First-principles data

PBE+D3(BJ) gives Mn5SbO12 (space group C2/m) a V/N of 11.3 Å3/atom.
DFT-PBE gives Pb2ZrTiO6 (space group P4mm) a V/N of 14.4 Å3/atom.
DFT-PBEsol gives Zn3InAlO6 (space group R3m) (at 10 GPa) a V/N of 11.2 Å3/atom.
DFT-r2SCAN predicts that BaSnO2S (space group P4/mmm) (at 4 GPa) has a V/N of 17.4 Å3/atom.
Stillinger-Weber (force field) gives ordered ZnS0.4Se0.6 (space group I-4m2) a V/N of 21.7 Å3/atom.
PET-OMat-S (machine-learned potential) predicts that TlInSe2 (space group I4/mcm) has a V/N of 29.8 Å3/atom. As measured, it has a volume of 27.77 Å³/atom (diffraction).
PET-OMat-S (machine-learned potential) gives MnCd2Zn3O6 (space group P3m1) a V/N of 14.2 Å3/atom.
DFT-PBE gives Fe3Co2Ni (space group P4/mmm) (-0.5% biaxial strain in the (100) plane) a V/N of 11.6 Å3/atom.
DFT-PBEsol gives YGe2TaO6 (space group Fm-3m) a V/N of 14.0 Å3/atom.
SevenNet-l3i5 (machine-learned potential) gives Cd2MgSSe2 (space group I-4m2) a V/N of 27.7 Å3/atom.
MS2 predicts that simple cubic Ge has a V/N of 18.8 Å3/atom. In the lab, Ge (Fd-3m) shows a volume of 22.64 Å³/atom (298 K, diffraction).
PET-OMAD-S (machine-learned potential) predicts that HfTi4N5 (space group R-3m) (+1% biaxial strain in the (0001) plane) has a V/N of 9.8 Å3/atom.
revPBE predicts that TiCoSi (space group P-62m) has a V/N of 13.2 Å3/atom.
DFT-PBE gives CoPtPdZn (space group Pmm2) (+2% biaxial strain in the (100) plane) a V/N of 14.4 Å3/atom.
DFT-r2SCAN predicts that ordered Mg0.5Zn0.5Te (space group R-3m) has a V/N of 25.0 Å3/atom.
vdW-DF-C09 gives ordered GeS0.8Se1.2 (space group P-3m1) a V/N of 21.1 Å3/atom.
DFT-PBE gives cubic BaTiO3 (space group Pm-3m) (+1.5% biaxial strain in the (110) plane) a V/N of 13.4 Å3/atom. Experiment gives unstrained BaTiO3 (Pm-3m) a volume of 12.86 Å³/atom (diffraction).
EAM (force field) predicts that Fe3Co5 (space group Pmm2) (-1.5% uniaxial strain along [001]) has a V/N of 11.2 Å3/atom.
DFT-PBEsol gives CoCuBC (space group Amm2) a V/N of 8.0 Å3/atom.
DFT-PBE gives CdHgBe3Se5 (space group Imm2) (+1.2% uniaxial strain along [100]) a V/N of 22.0 Å3/atom.
SCAN predicts that GaAl3B2N6 (space group P3m1) has a V/N of 9.1 Å3/atom.
DFT-PBE predicts that Mg2Zn5STe6 (space group R3m) has a V/N of 29.5 Å3/atom.
DFT-r2SCAN predicts that ordered Cd0.5Zn0.5O (space group P-4m2) (-1% biaxial strain in the (100) plane) has a V/N of 13.7 Å3/atom.
PET-OMat-S+D3(BJ) (machine-learned potential) predicts that ordered AlSe0.625S0.375 (space group Pm) has a V/N of 23.5 Å3/atom.